Simulation summary

r2SCAN+D3(BJ) run on Mo2S3Te [#8] finished: length of lattice vector a = 13.17 Å, b-axis lattice constant = 3.260 Å, c-axis length = 11.20 Å, ρ = 5.786 g/cm3, average nearest-neighbor distance ⟨d_NN⟩ = 2.446 Å, β (conventional cell) = 97.09 °
HSE06@PBE run on alumotantite (aluminum tantalate) finished: computed band-gap energy = 5.31 eV
DFT (PBEsol) run on In2AlAsSb2 [#156], Ge-for-In substitution (GeIn) (next to 1 As and 3 Sb), biaxially strained by +2% in the ordered crystal's own (0001) plane, 1 out of 8 finished: computed HOMO-LUMO gap = 0.000 eV
DFT (PBEsol) run on HfTiO4 [C2/m] finished: cell volume per atom = 12.6 Å³/atom
DFT (PBE) run on rhombohedral lithium niobate(11-20) surface [#161], 10.3 Å thick (remark: doubtful: it includes the strain energy of another functional's geometry) finished: surface energy = 0.93 J m⁻²
DFT (PBEsol) run on tungsten mononitride [#186], neutral W vacancy (VW), tungsten-rich, 36 atoms/cell finished: defect formation enthalpy ΔH_f = 2.31 eV
HSEsol run on Al4PSbAs2 [#82], neutral As vacancy (VAs) (site 2 of 2), 32-atom host supercell finished: computed max. energy gap near E_F = 0.566 eV, computed HOMO-LUMO gap = 0.334 eV, total spin magnetic moment of the cell = 0.988 μ_B, maximum site-projected spin moment = 0.040 μ_B
DFT (r2SCAN) run on A15 Zr3Sn [#223], Sb-for-Sn substitution (SbSn), on 1 of 8 sublattice sites finished: length of lattice vector a = 5.633 Å, avg. dopant–NN distance (12 neighbors) = 3.131 Å, ΔV/V (per-atom volumes) = -0.108 %
DFT (PBE) run on fergusonite lutetium tantalate [#15] finished: cell volume per atom = 12.0 Å³/atom [expt.: LuTaO4 (P2/c): volume = 11.92 Å³/atom (diffraction)]
DFT (r2SCAN) run on AgHgLi6 [#123] finished: D(E) averaged from about 0.4 eV below to about 0.4 eV above E_F = 0.388 states/eV per atom
DFT (r2SCAN) run on manganese sulfide [#166], neutral Mn vacancy (VMn), manganese-rich, 28 atoms/cell finished: defect formation enthalpy ΔH_f = 2.78 eV
DFT (PBE) run on Co2HfSi2 [#139], neutral Hf vacancy (VHf), -1.5% biaxial epitaxial strain on (001) (ordered-phase indexing), 25-atom simulation cell, elemental phases as reference finished: defect formation enthalpy ΔH_f = 3.76 eV
SCAN run on Hg4Te3S [#215] (remark: doubtful: it includes the strain energy of another functional's geometry) finished: heat of formation = -0.15 eV/atom
PET-MAD-S 1.6 (machine-learned potential) run on Al3Ga3As2P4 [#8] finished: heat of formation = -0.59 eV/atom
DFT (PBEsol) run on SbTiO3 [#160] finished: D(E) averaged from about 0.2 eV below to about 0.2 eV above E_F = 0.599 states/eV per atom, near-E_F spin polarization = 69.19 %, maximum site-projected spin moment = 0.676 μ_B
PBE+rVV10L run on InSc2N3, (10-10) film, about 11 Å thick ({211} on the underlying cubic axes) finished: electron affinity (EA) = 3.56 eV
DFT (r2SCAN) run on FeB-type TiSi [Pnma], (001) surface, 5.0 Å film (remark: doubtful: it includes the strain energy of another functional's geometry) finished: surface energy = 2.53 J m⁻²
DFT (PBEsol) run on HgGeSe2(100) surface [#31], 3.9 Å thick finished: computed lowest direct band-gap energy E_dir = 0.584 eV
DFT (LDA) run on InSbTe3 [#160], freestanding sheet, 3-layer slab (remark: doubtful) finished: D(E) averaged from about 0.2 eV below to about 0.2 eV above E_F = 0.154 states/eV per atom
r2SCAN+rVV10 run on BiSbSe3 [#8] finished: computed band-gap energy = 0.41 eV
DFT (PBEsol) run on bcc chromium(001) surface, 8.5 Å thick (remark: doubtful) finished: surface energy = 4.02 J m⁻² [expt.: Cr (bcc, Im-3m): mean surface energy = 2.2 J/m²]
DFT (PBEsol) run on GeSn4SiN8 [#6] finished: cell volume per atom = 14.7 Å³/atom
DFT (PBE) run on YAl2InN4 [#65] (remark: doubtful) finished: direction-averaged optical dielectric constant = 7.922, isotropically averaged refractive index n(λ → ∞) = 2.815
optB86b-vdW run on Sn2PbO4 [P42/mbc] (remark: doubtful: the gap is so narrow that the bands may be inverted) finished: hole effective mass m_h* harmonically averaged over directions = 0.923 m_0